Measurements on P1 Sr1 (P-62m) find a volume of 28.14 Å³/atom (diffraction). P1 Sr1 (C2/m) was studied in PBEsol, where its volume equals 29.9 Å³ per atom.
Within r2SCAN, As1 Au1 Ba1 Ca1 (F-43m) is found to have a D_calc of 6.678 g/cm^3, a mean nearest-neighbour distance of 3.311 angstrom, an a of 7.646 angstrom and an average of the 8 shortest interatomic distances from the As site of 3.311 angstrom.
Within r2SCAN, Au2 Cu1 Zn1 (I-4m2) is found to have a formation enthalpy of -0.14 eV/atom.
Experiment gives ZnSe (F-43m) a volume of 22.55 Å³/atom (diffraction). Within LDA, ZnSe (zinc selenide) (Fm-3m) is found to have a volume of 17.7 Å³ per atom.
Ag1 Ni1 Y2 (Amm2) (+4.5% shear strain between [001] and [100]) was studied in MACE-MPA-0 (machine-learned potential), where its wavenumber of the lowest-lying optical phonon at the Brillouin zone centre (negative if imaginary) equals 83.79 cm-1.
Within PET-OMat-S (machine-learned potential), In7N2P4As (R3m) is found to have a wavenumber of the lowest-lying optical phonon at the Brillouin zone centre (negative if imaginary) of 27.81 cm-1.
Ga1 Ni2 Pd1 (P4/mmm) (+0.8% biaxial strain in the (110) plane) was studied in PBEsol, where its density of states within about 0.2 eV of the Fermi energy equals 0.915 states/eV per atom, its average vF equals 2.534 10⁵ m/s, its spin polarization near the Fermi level equals -43.51 %, its largest on-site spin moment equals 0.349 Bohr magnetons, its strain energy equals 1.610 meV per atom and its average in-plane stress (tensile positive) equals 2.674 GPa.
As1 Lu2 Te1 (R-3m) was studied in AM05, where its density of states within about 0.2 eV of the Fermi energy equals 0.339 states/eV per atom and its average vF equals 6.676 10⁵ m/s.
Within r2SCAN, alpha-tin monosulfide (Pnma) (+1% biaxial strain in the (100) plane) is found to have a maximum first-shell bond length around sulfur of 2.648 angstrom and an out-of-plane strain normal to (100) of -0.707 %.
ordered Zr0.5Ti0.5C (P-3m1) (on the lattice of ZrTiN2) was studied in PBEsol+DMFT, where its largest persistent d-electron local moment in the paramagnet equals 0.000 Bohr magnetons, its max. d-shell μ_inst equals 1.480 Bohr magnetons and its quasiparticle mass enhancement equals 1.036.
In the lab, ZnSiO3 (phase not stated) shows a formation enthalpy of -1262 kJ/mol. ZnSiO3 (zinc metasilicate) (R32) was studied in r2SCAN+rVV10, where its formation enthalpy equals -2.33 eV/atom.
Within r2SCAN+D3(BJ)+SOC, Hf2 Se6 Zr1 (R-3) is found to have a computed VBM–CBM gap of 0.58 eV.
Within PBEsol, ordered W0.5Mo0.5Co (Cmmm) (remark: without LO-TO splitting) is found to have an ω_max(Γ) of 262 cm-1.
Br1 I2 K2 Li1 (Immm) was studied in PBEsol, where its volume equals 35.2 Å³ per atom.
NbZnCu4 (F-43m) was studied in r2SCAN, where its room-temperature resistivity equals 46.9 μΩ cm.
Within r2SCAN, ordered Rb0.5K0.5AuSe0.5S0.5 (Amm2) is found to have a wavenumber of the lowest-lying optical phonon at the Brillouin zone centre (negative if imaginary) of 28.01 cm-1, an average high-frequency dielectric constant of 4.349 and a n∞ (orientational average) of 2.085.